With GGA-PBE, we obtain for rhombohedral germanium monotelluride (at 2 GPa) a change in volume of -5.088 %.
With r²SCAN+rVV10, we obtain for Pt5 S1 Se6 Te3 (P3m1, trigonal) (+1% biaxial strain in the (0001) plane) a density of states within about 0.4 eV of the Fermi level of 0.322 states/eV per atom.
With GGA-PBEsol, we obtain for B2 ZnCu a volume of 12.4 Å³ per atom. When it is measured, the volume is 12.77 Å³/atom (diffraction).
With PET-OMat-S (machine-learned potential), we obtain for Zr5Al2C3 (R-3m) a shear modulus (Hill average) of 92.57 GPa, a Young's modulus (Hill average) of 224.4 GPa, an elastic constant C11 of 265.7 GPa, an elastic constant C12 of 76.45 GPa, an elastic constant C13 of 59.33 GPa and an elastic constant C33 of 249.3 GPa.
Calculations on La3In4Cl (I4/mcm) with PET-OMat-S (machine-learned potential) yield a lowest optical phonon at the zone centre (negative if imaginary) of 51.78 cm⁻¹.
Calculations on N2 Nb1 Rb1 (R-3m, rhombohedral) with PET-OMat-S (machine-learned potential) yield a shear modulus (Hill average) of 76.96 GPa, a Young's modulus (Hill average) of 189.7 GPa, an elastic constant C11 of 300.3 GPa, an elastic constant C12 of 73.51 GPa, an elastic constant C13 of 29.69 GPa and an elastic constant C33 of 219.8 GPa.
With HSE, we obtain for Ga1 In2 N4 Sc1 (P3m1, trigonal) (-2.4% biaxial strain in the (0001) plane) a calculated band gap of 1.84 eV.
Calculations on Co2 Fe3 Pt1 (P-3m1, trigonal) with GGA-PBEsol yield a net magnetic moment of 2.04 μB per atom.